Simulation summary

Task: estimate the MACE-MPA-0+D3(BJ) (machine-learned potential) result for HfSe2I2 [C2/m].
Answer: volume 30.7 Å^3/atom

Q: What does TM give for Ga3Ni3Co3Zr2Hf [Imm2]?
A: The net magnetization is 0.45 μ_B/atom.

Q: What does PET-OMat-S+D3(BJ) (machine-learned potential) give for SnGeSSe3 [P3m1]?
A: The lowest optical-branch frequency at the BZ center (negative for an imaginary mode) is 27.09 cm-1.

Task: estimate the LDA (VWN) result for AlOsMn [P4/nmm].
Answer: calculated band gap E_g 0.00 eV

Task: estimate the MACE-MPA-0 (machine-learned potential) result for Sn2Hf [Cmcm] ((001) biaxial strain, ε = -0.75%).
Answer: ΔE vs. the undeformed cell 0.976 meV/atom and average in-plane normal stress (+ tensile, − compressive) -0.922 GPa

Q: What does LDA give for PdTeBr2 [P21/m] (remark: doubtful: it includes the strain energy of another functional's geometry)?
A: The heat of formation is -0.61 eV per atom.

Task: estimate the GGA-PBEsol result for Li6NCl3 [P-3m1].
Answer: zero-frequency electronic refractive index (directional average) 1.887 and birefringence Δn (n_e − n_o) -0.024

Task: estimate the MACE-MPA-0 (machine-learned potential) result for CuY2Mg [P4/mmm].
Answer: heat of formation -0.16 eV per atom

Task: estimate the PET-MAD-S 1.6 (machine-learned potential) result for AlGa4BSb6 [P3m1].
Answer: heat of formation -0.07 eV per atom

In experiments on unstrained In3Ni2 (P-3m1), the volume is 17.65 Å³/atom (diffraction).
Task: estimate the LDA result for In3Ni2 [P-3m1] (uniaxial strain ∥ [11-20]: -0.8%).
Answer: volume 16.8 Å^3/atom

Q: What does r²SCAN+rVV10 give for Ti2CO [P4/mmm]?
A: The volume is 9.8 Å^3/atom.

Task: estimate the LDA (VWN) result for ScYC [P2/m] (remark: doubtful: it includes the strain energy of another functional's geometry).
Answer: ΔE_mix vs. R-3m Y2C and R-3m Sc2C 18.93 meV/atom

Task: estimate the GGA-PBEsol result for InCo2Ti [Fm-3m].
Answer: net magnetization 0.26 μ_B/atom

Q: What does HSE give for Ti4C3N [Pm-3m]?
A: The calculated band gap E_g is 0.00 eV.

Task: estimate the HSE result for In2ScAlN4 [Cmmm].
Answer: volume 11.2 Å^3/atom

Q: What does r²SCAN give for In2P2S2Te5Se [P1]?
A: The heat of formation is -0.21 eV per atom.

Q: What does HSE give for Al2Cu2Pt [Cm]?
A: The volume is 13.5 Å^3/atom.

Q: What does GGA-PBEsol give for PdYP [P63/mmc] ((0001) biaxial strain, ε_∥ = +3%, ε_⊥ = 0) (remark: doubtful: the average over energy may be far from the value at the Fermi level itself, and can even change the other way)?
A: The density of states within about 0.2 eV of the Fermi energy is 0.362 states/eV per atom.

Task: estimate the PBEsol+DMFT result for GaZnTiCa [F-43m] (cell parameters taken from CaScZnGa).
Answer: largest local d moment surviving at long times in the paramagnet 1.212 μB, instantaneous d-shell moment (maximum over sites) 2.014 μB and quasiparticle mass enhancement 2.114

Q: What does r²SCAN give for Ba5SSe4 [Immm] (+0.8% uniaxial strain along [010])?
A: The lowest optical-branch frequency at the BZ center (negative for an imaginary mode) is 50.88 cm-1, the orientationally averaged electronic relative permittivity ε_r,∞ is 4.668 and the zero-frequency electronic refractive index (directional average) is 2.160.

Experiment gives TlBiS2 (R-3m) a band gap of 0.4 eV.
Q: What does HSE give for thallium bismuth sulfide [R3m]?
A: The calculated band gap E_g is 1.22 eV.

Q: What does HSE give for In4GaN2Sb3 [R3m] (remark: doubtful)?
A: The density of states within about 0.2 eV of the Fermi energy is 0.145 states/eV per atom.

Task: estimate the GGA-PBEsol result for Al2CS [P-4m2].
Answer: bulk modulus 118 GPa

Task: estimate the PET-MAD-S 1.6 (machine-learned potential) result for AlAgCsFrCl6 [F-43m].
Answer: Hill-averaged shear modulus G_H 15.73 GPa, Hill-averaged Young's modulus 40.42 GPa, elastic stiffness coefficient c11 50.39 GPa, elastic stiffness coefficient c12 21.82 GPa, elastic stiffness coefficient c44 16.76 GPa and Poisson's ratio (Voigt–Reuss–Hill average) 0.285

Q: What does LDA give for Ge7S3Se4 [R3m] (remark: doubtful: the gap is so narrow that the bands may be inverted)?
A: The hole effective mass m_h* harmonically averaged over directions is 0.181 m_e.

In experiments on LaAgOS (P4/nmm), the volume is 18.74 Å³/atom (diffraction).
Q: What does r²SCAN give for lanthanum silver oxysulfide [P4/nmm]?
A: The volume is 18.8 Å^3/atom.

Task: estimate the N12 result for TaMo3N4 [P-3m1].
Answer: density of states within about 0.2 eV of the Fermi energy 0.373 states/eV per atom

Q: What does r²SCAN give for CaSrSbI [R3m]?
A: The heat of formation is -1.58 eV per atom.

Task: estimate the EAM (force field) result for AuFe4Zr [F-43m] (remark: without LO-TO splitting).
Answer: highest-frequency Γ mode without LO–TO splitting 415 cm-1

Task: estimate the N12 result for V2O [P-3m1].
Answer: density of states within about 0.2 eV of the Fermi energy 0.726 states/eV per atom and mean magnitude of the group velocity on the Fermi surface 2.431 10⁵ m/s

Q: What does PBEsol+DMFT give for Nb3CrC4 [Pm-3m] (-1% biaxial strain in the (001) plane)?
A: The calculated band gap E_g is 0.00 eV.

Task: estimate the r²SCAN result for Nb6VZr5 [Imm2].
Answer: heat of formation 0.11 eV per atom